Computed values

* Nb2ZrMnO8 (space group P2, no. 3): r2SCAN+U maximum local magnetic moment 4.19 μB, magnetic polarization J 0.00 T, ferromagnetic stabilization energy relative to the lowest competing magnetic order -3 meV per magnetic atom
* Mn3K2S4 (space group Ibam, no. 72): r2SCAN mean atomic volume 23.4 Å^3/atom
* PtSrSi (space group P6_3/mmc, no. 194): PBE magnetization M 0.00 Bohr magnetons per atom
* Cu3Ga (space group Pm-3m): r2SCAN mean atomic volume 12.1 Å^3/atom
* Cd3Ni2Mg12 (space group I4/mmm, no. 139): r2SCAN ρ 3.61 g/cc, decomposition energy (negative if stable) 5 meV per atom, cohesive energy 2.03 eV atom⁻¹, DOS at the Fermi level 0.33 per eV per atom
* HgCl2 (space group Pnma, no. 62): r2SCAN+rVV10 shear modulus G 5 GPa, Young's modulus of elasticity 14 GPa
* MgY4Se3S4 (space group Cm, no. 8): r2SCAN ρ 3.96 g/cc, decomposition energy (negative if stable) 36 meV per atom
* UAu2Be2 (space group Fmmm): PBE magnetization M 0.00 Bohr magnetons per atom
* NiLi2Si (space group P4/nmm, no. 129): r2SCAN magnetization M 0.00 Bohr magnetons per atom
* DyLi5S4 (space group R3m, no. 160): r2SCAN ρ 2.96 g/cc, decomposition energy (negative if stable) 41 meV per atom
* OsSrF8 (space group P-42m, no. 111), start: HSE06: GW (G0W0 from HSE06) calculated electronic band gap 4.25 eV
* vacancy-ordered double perovskite SnK2Br6 (space group Fm-3m, no. 225): HSEsol magnetization M 0.00 Bohr magnetons per atom
* LuYAl2O6 (space group Pmc21): PBE calculated min. direct gap 5.77 eV
* MoVFeO7 (space group P2_1/c, no. 14): r2SCAN+U maximum local magnetic moment 3.97 μB, magnetic polarization J 0.00 T, ferromagnetic stabilization energy relative to the lowest competing magnetic order -4 meV per magnetic atom; vs observed: MoVFeO7 (P-1): ordered moment = 4 μB (for Fe, at 4 K, by neutron diffraction)
* Hf2CrCN2 (space group P-3m1, no. 164): r2SCAN maximum local magnetic moment 2.37 μB, magnetic polarization J 0.00 T, abs((N_↑ − N_↓)/(N_↑ + N_↓)) at E_F 0.0 %, ferromagnetic stabilization energy relative to the lowest competing magnetic order -27 meV per magnetic atom
* Na2MgH4 (space group I4/mmm): DD-RSH-CAM calculated minimum direct energy gap less the fundamental gap with the dielectric-dependent range-separated hybrid DD-RSH-CAM 0.55 eV
* GaInNa2Te4 (space group I-42m, no. 121): HSEsol mean atomic volume 29.1 Å^3/atom
* Fe5LiO8 (space group R-3m, no. 166): HSE06 maximum local magnetic moment 3.99 μB, magnetic polarization J 0.41 T, ferromagnetic stabilization energy relative to the lowest competing magnetic order -251 meV per magnetic atom; vs observed: Fe5LiO8 (P4332): saturation magnetisation = 0.39 T (saturation)
* Au3CsSe2 (space group P-3m1, no. 164): r2SCAN magnetization M 0.00 Bohr magnetons per atom
* VO2 (space group I4_1/amd, no. 141), no spin: r2SCAN ρ 4.38 g/cc, cohesive energy 5.94 eV atom⁻¹, DOS at the Fermi level 1.281 per eV per atom; vs observed: VO2 (P21/c): density = 4.65 g/cm³; VO2 (P21/c): cohesive energy = 5.96 eV per atom (heats of formation)
* V2PbCaO6 (space group I4mm, no. 107): r2SCAN mean atomic volume 12.9 Å^3/atom
* VBr3 (space group P6_3/mcm, no. 193): r2SCAN+U formation energy from the elements -1.03 eV atom⁻¹; vs observed: VBr3 (R-3): formation enthalpy = -433.5 kJ/mol (298 K)
* Th3In2I14 (space group C2, no. 5): r2SCAN+rVV10 formation energy from the elements -1.15 eV atom⁻¹
* Hf3TeSe2S3 (space group Cm, no. 8): HSE06 calculated min. direct gap 1.78 eV